1. Ag3CuPd2Sn2 (Amm2): r²SCAN (remark: doubtful: it includes the strain energy of another functional's geometry) formation energy per atom -0.11 eV/atom
2. defect chalcopyrite zinc gallium selenide (I-4), (001) in-plane biaxial strain of +2%: GGA-PBEsol electron band mass 0.13 mₑ
3. Ga2TeSe, sheet, +2% uniaxial strain in its plane, at right angles to a shortest lattice vector, other dimensions held: HSE06@PBE calculated Eg 1.85 eV
4. Sc2O2Se (I-4m2): DFT-LDA electron band mass 0.21 mₑ
5. indium phosphide (InP), uniaxial [110] strain of -1%: GFN1-xTB (tight binding) (remark: without LO-TO splitting) maximum zone-center phonon frequency (no LO-TO splitting) 335 1/cm; vs experiment: unstrained InP (zinc blende (B3), F-43m): highest zone-centre phonon = 306.9 cm⁻¹ (confocal micro-Raman)
6. SnGeO2 (P4/nmm): rVV10 formation energy per atom -1.31 eV/atom
7. La2ScAlO6 (P4/mmm): LAK (remark: doubtful: it includes the strain energy of another functional's geometry) formation energy per atom -3.66 eV/atom
8. Mn2InCrO5 (P63/mmc): PBE+U volume 13.1 Å³/atom
9. HgZnSe2 (P3m1), (0001) in-plane biaxial strain of +2%: GGA-PBE volume 27.7 Å³/atom
10. molybdenum disulphide (MoS2), freestanding sheet: GFN1-xTB (tight binding) calculated Eg 1.24 eV
11. CaGa2As2 (R-3m): GGA-PBE volume 23.7 Å³/atom
12. ferrous chloride (FeCl2) (C2/m): DFT-LDA (remark: not the ground state) calculated Eg 0.00 eV
13. Cs2NaBiCl6 (P4/mmm), at 8 GPa: GGA-PBEsol electron band mass 0.23 mₑ
14. lithium orthosilicate (Li4SiO4) (Cmcm): GGA-PBEsol electron band mass 0.61 mₑ
15. Pt4Ni2Ge3 (Amm2): SCAN (remark: doubtful) N(E) within ~0.2 eV of EF 0.255 states/eV per atom
16. antimony (Sb), freestanding sheet: r²SCAN (remark: doubtful: it relaxed to a cell whose proportions differ from the given one's by over 8%) ionisation energy 4.21 eV
17. LiCuH2 (P4/mmm): PET-MAD-S 1.6 (machine-learned potential) formation energy per atom -0.13 eV/atom
18. WMoS3Te (P3m1), (0001) in-plane biaxial strain of -4.5%: HSE06@PBE calculated Eg 0.90 eV
19. Cs2Cd2Cl3Br3 (P-6m2): GGA-PBE harmonic mean of the directional hole effective masses 1.030 mₑ
20. Ti4NbN5 (C2/m), +2% strain along [100], no Poisson relaxation: GFN1-xTB (tight binding) energy difference ΔE with respect to the unstrained lattice 4.047 meV/atom, applied uniaxial stress (σ > 0 for tension) 7.170 GPa
21. tungsten disulfide (WS2), freestanding sheet, biaxial in-plane strain ε = -2%: GGA-PBE (remark: without LO-TO splitting) maximum zone-center phonon frequency (no LO-TO splitting) 435 1/cm
22. YSc2InN4 (I-4m2): GGA-PBE (remark: doubtful) static dielectric constant ε0 83.0
23. MnFe2Ni2 (P4/mmm), uniaxial [001] strain of -2.25%: PET-OMat-S (machine-learned potential) volume 11.2 Å³/atom
24. Ge5STe4 (I4/mmm): GGA-PBE a-axis lattice constant 4.191 angstrom, unit cell dimension c 29.53 angstrom, density 5.798 g/cm3, mean nearest-neighbour distance 2.849 angstrom, minimum first-shell distance around S 2.669 angstrom, longest S–neighbour distance in the first coordination sphere 2.963 angstrom
25. NaNbSe2 (P63/mmc): AM05 calculated lowest direct bandgap 1.237 eV
26. WPtNi (Imm2): GGA-PBEsol N(E) within ~0.2 eV of EF 0.580 states/eV per atom, ⟨vF⟩ 4.578 10⁵ m/s
27. TiZnGa2 (P4/mmm), +1.5% uniaxial strain along [001]: PET-OMat-S (machine-learned potential) volume 15.5 Å³/atom
28. HfSiC2 (P63mc), +1.5% biaxial strain in (10-10), no Poisson relaxation: GGA-PBEsol (remark: doubtful) static dielectric constant ε0 19.1
29. wurtzite gallium antimonide (P63mc), shear strain of +3.38% between the [1-100] and [11-20] directions: PET-MAD-S 1.6 (machine-learned potential) lowest optical-branch frequency at the BZ center (negative for an imaginary mode) 49.79 1/cm
30. BaSrRu2O6 (Amm2), -2.4% biaxial strain in the (001) plane: GGA-PBEsol volume 12.1 Å³/atom
31. TlGaSSe, sheet: PET-MAD-S 1.6 (machine-learned potential) mean 2D Young's modulus 49.73 N/m
32. mu-Ta6Co7: MACE-MPA-0 (machine-learned potential) formation energy per atom -0.24 eV/atom